SrS3 (space group Aea2), +1.2% biaxial strain in the (001) plane | PBEsol | volume 24.3 Å³ per atom
trigonal HfCo2NiSi5 (space group P3m1) | GFN1-xTB (tight binding) | volume 15.4 Å³ per atom
Ti2Co3Ni2Al3 (space group P4mm), +3% uniaxial strain along [100] | CHGNet 0.3.0 (machine-learned potential) | volume 12.4 Å³ per atom
Ir3Pd2 (space group I4/mmm) | PBEsol | volume 14.2 Å³ per atom
tetragonal Y4CGa2 (space group I4/mmm) | PBEsol | volume 23.3 Å³ per atom
Pb2SiGe2 (space group Cm), +1% uniaxial strain along [100] | r²SCAN | volume 28.9 Å³ per atom
tetragonal Mn2CoPt (space group P4/mmm) | PET-OMat-S (machine-learned potential) | volume 13.5 Å³ per atom
CuInSnTeSe3 (space group P1), -2.4% uniaxial strain along [010] | r²SCAN | volume 28.2 Å³ per atom
tetragonal Sr5Bi2OTe (space group P4/mmm) | PBEsol | volume 32.4 Å³ per atom
monoclinic C18H10Cl2N2O4 (space group P2_1/c), external pressure of 6 GPa | HSE06+D3(BJ) (remark: doubtful: the cell isn't fully relaxed) | volume 8.3 Å³ per atom [experiment: C18H10Cl2N2O4 (P21/c) at ambient pressure: volume = 10.73 Å³/atom (305 K, diffraction)]
orthorhombic CdPbO2 (space group Pmm2), external pressure of 8 GPa | HSE06+D3 | volume 14.5 Å³ per atom
tetragonal K2GeI4 (space group I4/mmm) | PET-OMAD-S (machine-learned potential) | volume 41.7 Å³ per atom